Computed values

When a (010)-oriented film of Li2TlCl3 (about 8 Å thick, orientation given in the ordered crystal's axes, with rubidium in place of the outermost thallium) is calculated with GW (G0W0 from r2SCAN) (remark: doubtful), the theoretical smallest direct gap is 7.391 eV.
When MgPb4Se5 (C2/m, no. 12) is calculated with MACE-MPA-0 (machine-learned potential) (remark: without LO-TO splitting), the highest zone-center phonon is 176 cm-1.
When a neutral La vacancy (next to 3 Rh) in La8Rh3Co (R-3m) (24-atom cell, from the pure elements) is calculated with r2SCAN+rVV10 (remark: doubtful: it relaxed to a cell whose proportions differ from the given one's by over 8%), the formation energy is 2.2 eV.
When Hf2Ta3Nb2C7 (R-3m) is calculated with r2SCAN+SOC, the density of states within about 0.4 eV of the Fermi level is 0.278 states/eV per atom.
When a Zn atom occupying a B lattice site in h-boron nitride (site fraction 1/24) is calculated with LDA+U, the net spin moment of the cell is 1 μB and the largest spin moment on one atom is 0.123 μB.
When a N atom occupying an O lattice site in CaCu6O8 (Fm-3m, no. 225) (site fraction 1/32) is calculated with vdW-DF2, the substitution energy is 3.7 eV.
When a Sn atom occupying a Sc lattice site (site 3 of 3) in Sc5InN6 (P2/m, no. 10) (site fraction 1/10) is calculated with r²SCAN, the lattice constant a is 5.568 Å, the lattice constant b is 3.215 Å, the lattice constant c is 7.852 Å, the mean distance from the doped site to its 6 nearest neighbours is 2.242 Å and the change in volume per atom is 0.324 %.
When the (100) surface of KFeAs (P4/nmm, no. 129) (3.8 Å thick) is calculated with MACE-MPA-0 (machine-learned potential), the surface energy is 0.4 J/m2.
When the (11-20) surface of Ta3Cu2Al3 (P3m1, no. 156) (6.5 Å thick) is calculated with HISS, the theoretical band gap is 0.0 eV.
We ran MACE-MPA-0+D3(BJ) (machine-learned potential) on ordered Mo0.75W0.25SeS (Cm, no. 8) and found that its energy of mixing from Mo3WS8 and Mo3WSe8 in the Imm2 structure is 13.71 meV/atom.
We ran r²SCAN on the (100) surface of ordered Cd0.4Zn0.6S0.8Se0.2 (I-4m2, no. 119) (7.9 Å thick) and found that its electron affinity is 3.8 eV.
We ran PBEsol+DMFT on a Na atom occupying a Sr lattice site in SrFeB (P4/nmm, no. 129) (site fraction 1/8) and found that its largest lasting moment of a d shell in the paramagnet is 0.566 μB and its largest instantaneous moment of a d shell is 1.744 μB.
We ran PBEsol on VPd5 (Cmmm) (remark: without LO-TO splitting) and found that its highest zone-center phonon is 230 cm-1.
When a neutral H interstitial in Y2PdGa7 (P4mm, no. 99) (supercell of 30 atoms) is calculated with HSEsol, the density of states within about 0.4 eV of the Fermi level is 0.230 states/eV per atom.
When the (110) surface of CuAlGe (F-43m, no. 216) (10.1 Å thick) is calculated with PET-MAD-S 1.6 (machine-learned potential), the surface energy is 1.0 J/m2.
We ran r²SCAN on neutral Hg on the Cd site in ordered Mg0.4Cd0.4Hg0.2Te (C2, no. 5) (30-site supercell, all Δμ = 0 relative to the elemental phases) and found that its formation energy is 0.8 eV.
We ran SOGGA on a neutral Pd vacancy in Co3PdNi3 (R3) (28-atom cell) and found that its density of states within about 0.4 eV of the Fermi level is 1.238 states/eV per atom, its spin polarisation near the Fermi level is -66.92 %, its net spin moment of the cell is 29.22 μB and its largest spin moment on one atom is 1.775 μB.
We ran PBEsol on the (001) surface of FeCo2 (C2/m, no. 12) (15.8 Å thick) and found that its work function is 4.4 eV.
We ran PET-OMat-S (machine-learned potential) on Sr2Pt2SbAs3 (Amm2) (remark: doubtful: the cell and its end members may not have kept one structure) and found that its energy of mixing from SrPtAs2 and SrPtSb2 in the Cmcm structure is 18.68 meV/atom.
When a P atom occupying a Se lattice site (next to 3 Cd and 1 Hg) in ordered Cd0.75Hg0.25Se0.5Te0.5 (Pm, no. 6) (site fraction 1/8) is calculated with MS-B86bl (remark: doubtful: it includes the strain energy of another functional's geometry), the substitution energy is 1.7 eV.
When a neutral vacant Mo site (site 2 of 3) in Mo3VSeTe7 (P3m1, no. 156) (36-site supercell, all Δμ = 0 relative to the elemental phases) is calculated with PET-OMat-S (machine-learned potential) (remark: doubtful: it includes the strain energy of another functional's geometry), the formation energy is 2.9 eV.
We ran r²SCAN on VCoSi (R-3m, no. 166) and found that its volume is 13 Å³/atom. As measured, VCoSi (Pnma) has a volume of 12.23 Å³/atom (293 K, diffraction).
When a neutral vacant Ge site (4-fold site) in ordered BaCu2Sn0.5Ge1.5 (P-4m2, no. 115) (supercell of 30 atoms) is calculated with PBEsol (remark: doubtful: it relaxed to a cell whose proportions differ from the given one's by over 8%), the density of states within about 0.4 eV of the Fermi level is 0.522 states/eV per atom.
We ran r2SCAN+SOC on Nb substituting for Ta (next to 2 Ir and 6 W) in Ta4W3Ir (Pmmm) (1 in 16) (remark: doubtful: it includes the strain energy of another functional's geometry) and found that its substitution energy is 0.2 eV.